{"formula": "Ca2CeO2F4", "sg": "P-3m1", "xc": "r2SCAN+rVV10", "atomic volume [Å^3/atom]": 13.2}
{"formula": "LaRhS3", "sg": "Cmcm", "xc": "r2SCAN", "atomic volume [Å^3/atom]": 19.5}
{"formula": "URu3B", "sg": "Pm-3m", "xc": "r2SCAN", "atomic volume [Å^3/atom]": 14.4}
{"formula": "SrCaPd2N2", "sg": "Pmmm", "xc": "r2SCAN+rVV10", "atomic volume [Å^3/atom]": 17.3}
{"formula": "pseudowollastonite-type SrGeO3", "sg": "C2/c", "xc": "r2SCAN", "atomic volume [Å^3/atom]": 16.0, "observed": "volume 15.91 Å³/atom (293 K, diffraction)"}
{"formula": "AgAlTe2", "sg": "I-42d", "xc": "PBE0", "atomic volume [Å^3/atom]": 30.8, "observed": "volume 29.31 Å³/atom (diffraction)"}
{"formula": "Cs3AuO", "sg": "P6_3/mmc", "xc": "r2SCAN", "atomic volume [Å^3/atom]": 37.8, "observed": "volume 37.49 Å³/atom (diffraction)"}
{"formula": "Li2CaGeO4", "sg": "I-42m", "xc": "r2SCAN", "atomic volume [Å^3/atom]": 10.8, "observed": "volume 10.89 Å³/atom (diffraction)"}
{"formula": "LiMgGa", "sg": "Pnma", "xc": "PBEsol", "atomic volume [Å^3/atom]": 17.3}
{"formula": "Ca2YS3", "sg": "C2/m", "xc": "r2SCAN", "atomic volume [Å^3/atom]": 22.2}
{"formula": "LiBI4", "sg": "I-4", "xc": "r2SCAN+rVV10", "atomic volume [Å^3/atom]": 34.8}
{"formula": "Ca3AgSi5", "sg": "P-62m", "xc": "r2SCAN", "atomic volume [Å^3/atom]": 21.0}